Computed values

Task: estimate the GW (G0W0 from PBE) result for ZrO<sub>2</sub> (space group No. 137).
Answer: theoretical E<sub>g</sub>^dir 5.635 eV
Experiment gives ZrO2 (tetragonal, P42/nmc) a smallest direct gap of 5.87 eV (film, nanostructure, 5 nm layers in Al2O3 nanolaminate, Al2O3 absorption subtracted, optical transmission and reflection).

Task: estimate the hybrid DFT (HSE06) result for TiO<sub>2</sub> (space group No. 180).
Answer: theoretical E<sub>g</sub>^dir 5.128 eV
Experimentally, TiO2 (anatase, I41/amd) has a smallest direct gap of 3.5 eV.

Task: estimate the DFT (LDA) result for a 2D sheet of Sc<sub>2</sub>In<sub>2</sub>SeS<sub>3</sub>Te<sub>2</sub>.
Answer: theoretical E<sub>g</sub>^dir 0.197 eV

Q: What does PBE+D3 give for SrCaNCl (space group No. 160)?
A: The theoretical E<sub>g</sub>^dir is 2.142 eV.

Task: estimate the PBE0 result for wurtzite SiGe (space group No. 186) (biaxially strained by +4.5% in the (0001) plane).
Answer: theoretical E<sub>g</sub>^dir 0.956 eV

Task: estimate the HSE06@PBE result for a 2D sheet of GaTe (+3% in-plane uniaxial strain perpendicular to the shortest lattice vector).
Answer: theoretical E<sub>g</sub>^dir 2.036 eV

Task: estimate the DFT (r2SCAN) result for SrCaZr<sub>2</sub>O<sub>6</sub> (space group No. 65).
Answer: theoretical E<sub>g</sub>^dir 3.921 eV

Task: estimate the PBE0@PBE result for NaBiSn<sub>2</sub>O<sub>6</sub> (space group No. 99) (at 1.5 gigapascals).
Answer: theoretical E<sub>g</sub>^dir 4.542 eV

Q: What does PBE0 give for alpha-MgH2 (space group P42/mnm) (at 8 GPa)?
A: The theoretical E<sub>g</sub>^dir is 6.787 eV.

Q: What does B3LYP give for ZnSnO<sub>3</sub> (space group No. 155)?
A: The theoretical E<sub>g</sub>^dir is 3.325 eV.
In experiments on ZnSnO3 (R-3), the band gap is 3.7 eV (powder, optical absorption).

Task: estimate the GW (G0W0 from PBE) result for AlSb.
Answer: theoretical E<sub>g</sub>^dir 2.393 eV
Experimentally, it has a smallest direct gap of 2.22 eV (zincblende, 298 K, electroreflectance).

Task: estimate the hybrid DFT (HSE06) result for HfTi<sub>3</sub>O<sub>8</sub> (space group No. 12) (+1.5% [001] uniaxial strain).
Answer: theoretical E<sub>g</sub>^dir 3.474 eV

Task: estimate the GW (G0W0 from PBE) result for InP (-1.5% strain along [110], no Poisson relaxation).
Answer: theoretical E<sub>g</sub>^dir 1.307 eV
Experiment gives unstrained InP (sphalerite, F-43m) a band gap of 1.35 eV (at Γ).

Q: What does HSE06+D3(BJ) give for GaN?
A: The theoretical E<sub>g</sub>^dir is 3.243 eV.
In experiments on it, the band gap is 3.4 eV (hexagonal).

Q: What does hybrid DFT (HSE06) give for GeSiO<sub>4</sub> (space group No. 65)?
A: The theoretical E<sub>g</sub>^dir is 5.123 eV.

Q: What does HSE06@PBE give for MgCdZn<sub>2</sub>O<sub>4</sub> (space group No. 6)?
A: The theoretical E<sub>g</sub>^dir is 2.318 eV.